CdZnO2 (#8) by GLLB-SC → theoretical minimum vertical band gap 1.297 eV
CuPt-ordered InGaSb2, (0001)-plane biaxial strain: +1.5% by PBEsol → εzz (z normal to the (0001) plane) -0.866 %
WAl (#63) by PBE → electronic density of states near the Fermi level (within about 0.2 eV) 0.608 states/eV per atom, average Fermi velocity 3.947 10⁵ m/s
Hf2CO (#166) by revTPSS → theoretical Eg 0.00 eV
Si5C2Ge3 (#119) by PBE → ΔEf 0.29 eV per atom
Tl4GeSnF12 (#164) by LDA → theoretical Eg 4.01 eV
2H-gallium(III) antimonide by RPBE → volume per atom 31.0 Å3/atom
goethite (HFeO2), uniaxial strain ∥ [100]: +1% by PBE → largest Fe–ligand distance in the first coordination shell 2.176 Å, strain averaged over the two transverse directions -0.285 %
HfZrTi2S8 (#6), (001)-plane biaxial strain: -3.6% by GW (G0W0@PBE) (remark: doubtful: the step to a band edge, which was taken from another method's bands, may not hold here) → theoretical Eg 0.73 eV
SrCa2Cr2O7 (Cmcm) by PBE+U → ΔEf -2.73 eV per atom
β-Zn2V2O7 (C2/m), +1% biaxial strain in the (010) plane by PBEsol → lattice parameter along the a axis 6.502 Å, unit-cell parameter b 8.381 Å, length of lattice vector c 5.033 Å, theoretical density 4.304 g/cm³, nearest-neighbor distance averaged over all atoms 1.767 Å, minimum distance from Zn to its nearest neighbors 1.991 Å
Sr2ZrSnO6 (P4/mmm) by LDA → theoretical density 5.950 g/cm³, nearest-neighbor distance averaged over all atoms 2.193 Å, lattice parameter along the a axis 5.734 Å, length of lattice vector c 4.084 Å, average distance from the Sn site to its 6 nearest neighbors 2.023 Å
WNbV2O8 (Cmmm) by LDA → volume per atom 10.3 Å3/atom
α-LiMgP by PBE → hole eff. mass (directional harmonic avg.) 0.392 m₀
vanadium(III) oxide chloride (VOCl), free-standing 2D crystal, isotropic in-plane strain of +1% by PBEsol → total magnetic moment per atom 0.67 μB per atom
MoAl12 (#204), +2.25% shear, axes [110] and [001] by PET-OMat-S (machine-learned potential) → strain energy per atom 1.310 meV atom⁻¹, shear component of the stress tensor 1.114 GPa
marcasite-type ruthenium diarsenide, (001)-plane biaxial strain: +2% by SevenNet-l3i5+D3(BJ) (machine-learned potential) → strain energy per atom 14.86 meV atom⁻¹, mean biaxial stress (tension positive) 6.937 GPa
PbMgSe2 (#187) by PBE+D3(BJ) → volume per atom 32.7 Å3/atom
Sb2Se2Te, free-standing 2D crystal, isotropic in-plane strain of +1.5% by HSE06@PBE → theoretical minimum vertical band gap 1.322 eV
ScCu2GaO4 (P-3m1), on the lattice of ScCu2InO4 by PBE → lowest zone-centre optic mode frequency (negative when imaginary) 56.21 cm^-1
Pb5Sn2S5Se2 (#160), (10-10)-plane biaxial strain: +3% by LDA → volume per atom 25.7 Å3/atom
PbSi2CGe2 (#44) by LDA → volume per atom 19.3 Å3/atom
Ti3NiSi8 (#65) by PET-OMat-S (machine-learned potential) → lowest zone-centre optic mode frequency (negative when imaginary) 40.21 cm^-1
Li3SbNi2O6 (#15), (100)-plane biaxial strain: +0.75% by PBE → largest local magnetic moment (spin contribution) 1.535 μ_B, strain energy per atom 0.800 meV atom⁻¹, mean biaxial stress (tension positive) 2.039 GPa [measured: Li3SbNi2O6 (C2/m): ordered moment 1.62 μB (for Ni, at a low temperature, by neutron diffraction, on a powder)]